First-principles data

A 2D slab of C2N2H5Cl (Cmc2_1, No. 36) (2-layer) was studied in HISS, where its average electron effective mass equals 2.74 m0.
Within SG4, a neutral vacant Cr site (Va_{Cr}) (14-fold site) in Cr5Mo4 (I4/mmm, No. 139) (supercell size: 27 atoms) is found to have a density of electronic states g(E) within roughly 0.4 eV on either side of the Fermi level of 0.828 states/eV per atom.
Within HSE03, BiSc2Te (R3m, No. 160) is found to have a density of electronic states g(E) within roughly 0.4 eV on either side of the Fermi level of 0.533 states/eV per atom.
Within rVV10, HfZrSe6 (P-1) is found to have a V/N of 24.6 A^3/atom.
Within LDA+U, S at the Br position (S_{Br}) in H4CoO2Br2 (C2/m, No. 12) (site fraction 1/6) is found to have a net spin magnetisation per cell of 8 Bohr magnetons and a maximum spin magnetic moment on a single atom of 2.560 Bohr magnetons.
Within DFT-HSE06, the (110) NiFe3Mn surface (I4mm, No. 107) (film 5.9 angstroms in thickness) (remark: doubtful) is found to have an E_vac − EF of 4.77 eV.
The neutral Co self-interstitial (Co_{i}) in Co3Te4 (R-3m, No. 166) (supercell size: 28 atoms) was studied in PBEsol+DMFT, where its largest persistent d-electron local moment in the paramagnet equals 0.607 Bohr magnetons and its maximum instantaneous local moment of a d shell equals 1.494 Bohr magnetons.
Within PET-OMAD-S (machine-learned potential), Mo6WTa2 (C2/m, No. 12) is found to have a lowest optical phonon frequency at Γ (imaginary shown as negative) of 129.8 cm-1.
Within DFT-r2SCAN, the (001) Mo3W4 surface (C2/m, No. 12) (film 5.2 angstroms in thickness) is found to have a density of electronic states g(E) within roughly 0.2 eV on either side of the Fermi level of 1.145 states/eV per atom.
CaZn2GaAl (Imm2) was studied in r2SCAN+rVV10, where its density of electronic states g(E) within roughly 0.2 eV on either side of the Fermi level equals 0.338 states/eV per atom.
P at the C position (P_{C}) (site 1 of 2) in AlNb4C3 MAX phase (dopant: P, 16.7%) was studied in vdW-DF2, where its density of electronic states g(E) within roughly 0.4 eV on either side of the Fermi level equals 0.428 states/eV per atom.
Au2Ga5 (C2/c) was studied in DFT-r2SCAN (remark: without LO-TO splitting), where its highest optical phonon frequency at Γ equals 249 cm-1.
Ga4Pd3Ba (P4/mmm, No. 123) was studied in DFT-PBEsol, where its density of electronic states g(E) within roughly 0.4 eV on either side of the Fermi level equals 0.458 states/eV per atom.
Within DFT-r2SCAN, Cu2Te2O5Cl2 (P-4, No. 81) (remark: not the ground state) is found to have an a-axis lattice constant of 7.693 Å and a c lattice constant of 6.323 Å. In experiments on Cu2Te2O5Cl2 (P-4), a = 7.591, c = 6.318 Å (25 K, Rietveld refinement of powder neutron diffraction).
Within HSE12s, Ag2CoSc3 (Cmmm, No. 65) is found to have a density of electronic states g(E) within roughly 0.4 eV on either side of the Fermi level of 0.562 states/eV per atom.
Within DFT-HSE06, Al at the Mo position (Al_{Mo}) (site 2 of 2) in beta′-MoO3 (P2_1/c, No. 14) (site fraction 1/8) is found to have a computed largest spacing between adjacent energy levels near the Fermi level of 2.526 eV, a computed E_gap (HOMO-LUMO) of 2.526 eV, a net spin magnetisation per cell of 3 Bohr magnetons and a maximum spin magnetic moment on a single atom of 0.871 Bohr magnetons. In experiments on undoped MoO3 (orthorhombic layered, Pnma), the band gap is 3.0 eV.
A 2D slab of MoNbSe3Te (Pmn2_1, No. 31) (3-layer) was studied in r2SCAN+D3(BJ), where its computed VBM–CBM gap equals 0.00 eV.
V substituting for W in Nb4W2C5 (C2) (25% V) was studied in DFT-r2SCAN, where its density of electronic states g(E) within roughly 0.4 eV on either side of the Fermi level equals 0.390 states/eV per atom.
A sheet of Bi3Sb3S4Te5 (P1) (2 layers) was studied in r2SCAN+D3(BJ) (remark: doubtful), where its directionally averaged hole effective mass (harmonic mean) equals 0.787 m0.
Within DFT-r2SCAN, AgGe2As3 (Cc, No. 9) is found to have an a-axis lattice constant of 7.024 Å, a lattice constant b of 12.33 Å and a c lattice constant of 6.961 Å.
Within PET-OMat-S (machine-learned potential), the (101) Fe3B2 surface (P4/mbm, No. 127) (film 6.3 angstroms in thickness) is found to have a surface energy per unit area of 2.78 J/m2.
Ga at the In position (Ga_{In}) in InCaO2Cl (C2/m, No. 12) (site fraction 1/6) was studied in HISS, where its computed largest spacing between adjacent energy levels near the Fermi level equals 5.391 eV and its computed E_gap (HOMO-LUMO) equals 5.391 eV.
Within vdW-DF3-opt2, MgPd3Au3 (P63/m) (remark: doubtful: it includes the strain energy of another functional's geometry) is found to have an enthalpy of formation of -0.32 eV/atom.
the (001) Al6CuNi2Rh3 surface (C2/m, No. 12) (film 18.7 angstroms in thickness) was studied in DFT-HSE06 (remark: doubtful: it includes the strain energy of another functional's geometry), where its surface energy per unit area equals 1.69 J/m2.